Compound & Space group & System & experiment & Theory & Remark & Result \\
\hline
YLuZr & P3m1, #156 & - & - & SevenNet-l3i5 (machine-learned potential) & - & arithmetic mean of the Voigt and Reuss shear moduli 19.10 GPa; E_VRH 52.37 GPa; C11 90.77 GPa; C12 52.44 GPa; C13 51.62 GPa; C33 118.7 GPa \\
In₃Ga₂Al₂P₇ & R3m, #160 & - & - & r2SCAN & - & volume per atom 22.6 A^3/atom \\
Y2LiSb4 & P-4m2 & - & - & r2SCAN & - & volume per atom 25.8 A^3/atom \\
MgFe2O3 & C2/m & at 1.5 GPa & - & AM05 & not the ground state & density of states within about 0.4 eV of the Fermi energy 0.733 states/eV per atom; maximum spin magnetic moment on a single atom 3.356 μ_B \\
HfTiSi₂S₈ & I4̄m2, #119 & - & - & r2SCAN+D3(BJ)-ATM & - & lowest optical-branch frequency at the BZ center (negative for an imaginary mode) -55.06 cm⁻¹ \\
Nb₃S₅Te & Cm, #8 & - & - & r2SCAN+D3(BJ) & without LO-TO splitting & highest Γ-point phonon frequency 381 cm⁻¹ \\
HfWO₄ & I4₁md, #109 & - & - & vdW-DF-C09 & - & computed bandgap 0.00 eV \\
Ca₈SnGeP₂ & I4/mmm, #139 & pressure: 2 GPa & - & PET-OMat-S (machine-learned potential) & without LO-TO splitting & highest Γ-point phonon frequency 231 cm⁻¹ \\
CsScC₂S₆ & R3̄, #148 & keeping the CsAlC₂S₆ lattice & - & r2SCAN & - & nearest-neighbor distance averaged over all atoms 1.960 Å; average nearest-neighbor distance at the 6-coordinate Sc site 2.577 Å \\
YNbO₄ & P2/c, #13 & - & YNbO4 (C2/c): band gap 4.1 eV & CAM-B3LYP & - & computed lowest direct band-gap energy E_dir 8.567 eV \\
MgHg₅Se₄Te₂ & P3m1, #156 & ε_biax = +2% in the (0001) plane & - & LDA & - & strain energy 5.957 meV per atom; average in-plane normal stress (+ tensile, − compressive) 1.627 GPa \\
MgVO₃ & Cmcm, #63 & ε_biax = +0.8% in the (100) plane & unstrained MgVO3 (Cmmm): volume 13.88 Å³/atom (diffraction) & HSE06 & - & volume per atom 14.0 A^3/atom \\
YTiNO2 & I212121 & - & - & PBEsol & without LO-TO splitting & highest Γ-point phonon frequency 869 cm⁻¹ \\
ZnAl2Se4 & I-4 & - & - & PET-OMat-S+D3(BJ) (machine-learned potential) & - & E − E(P4̄2m) -6.15 meV per atom \\
Sr4Mg2SbAs3 & Cm & - & - & WC & - & E_form -1.14 eV/atom \\
Ca₃Mg₂Cu₂As₄ & P3̄m1, #164 & - & - & PBEsol & - & C33 87.97 GPa; C44 41.37 GPa; isotropic Poisson ratio (VRH) 0.217; polycrystalline longitudinal sound velocity 5.266 km s⁻¹; transverse elastic wave velocity in the polycrystal 3.165 km s⁻¹; Debye temperature from elastic constants 379.2 K \\
BaVN₃ & Cmcm, #63 & - & - & PBEsol & - & density of states within about 0.2 eV of the Fermi energy 0.239 states/eV per atom \\
Zr₄AuSnC₂ & P6̄m2, #187 & - & - & BEEF-vdW & - & E_form -0.76 eV/atom \\
CuBi₂CrO₆ & C2/m, #12 & - & - & PBEsol+SOC & - & magnetic moment per atom 0.24 μB/atom \\
NaHClBr & Cm, #8 & - & - & HISS+SOC & - & computed bandgap 6.21 eV \\
cubic BaFeO₃ & Pm3̄m, #221 & pressure: 3 GPa & BaFeO3 (cubic perovskite, Pm-3m) at ambient pressure: saturation moment per atom 0.7 μB (powder, in a saturating field, magnetisation) & HSE06 & - & magnetic moment per atom 0.80 μB/atom \\
BeZnS2 & I-42d & - & - & SevenNet-l3i5 (machine-learned potential) & without LO-TO splitting & highest Γ-point phonon frequency 543 cm⁻¹ \\
HgAlGaSe2 & C2/m & - & - & PBEsol & - & mean Ga–neighbor distance (4 nearest neighbors) 2.486 Å; mean Al–neighbor distance (4 nearest neighbors) 2.439 Å \\
Sr₅BaO₆ & C2/m, #12 & - & - & PET-MAD-S 1.6 (machine-learned potential) & - & volume per atom 17.9 A^3/atom \\
Ti₄PdAg & Cmmm, #65 & - & - & HSE06 & without LO-TO splitting & highest Γ-point phonon frequency 323 cm⁻¹ \\
YPdAs & F-43m & - & - & r2SCAN & without LO-TO splitting & highest Γ-point phonon frequency 186 cm⁻¹ \\
Ba₂ZnAl₇ & P4̄m2, #115 & - & - & PBEsol & - & arithmetic mean of the Voigt and Reuss shear moduli 35.95 GPa; E_VRH 88.71 GPa; C11 98.36 GPa; C12 22.33 GPa; C13 39.63 GPa; C33 103.0 GPa \\
Y2CSe & P63/mmc & - & - & r2SCAN & - & volume per atom 20.3 A^3/atom \\
rhombohedral Al₄C₃ & R3̄m, #166 & uniaxial strain ∥ [112̄0]: -2.4% & unstrained Al4C3 (D71, R-3m): a = 3.33, c = 24.94 Å, density 2.95 g/cm³ & r2SCAN & - & length of lattice vector c 24.98 Å; mass per unit volume 3.030 g cm⁻³; nearest-neighbor distance averaged over all atoms 1.952 Å; minimum first-shell coordination distance d_min of Al 1.914 Å; longest Al bond length in the first coordination shell 2.199 Å; mean strain normal to the load axis 0.517 % \\
ordered AlP₀.₂As₀.₈ & I4̄m2, #119 & - & - & MS1 & - & volume per atom 22.7 A^3/atom \\
Mn2InGe & I4mm & - & - & r2SCAN & - & magnetic moment per atom 1.73 μB/atom \\
3R-MoS₂ & - & shear strain of +1.2% between the [11̄00] and [0001] directions & - & rSCAN & - & computed lowest direct band-gap energy E_dir 1.911 eV \\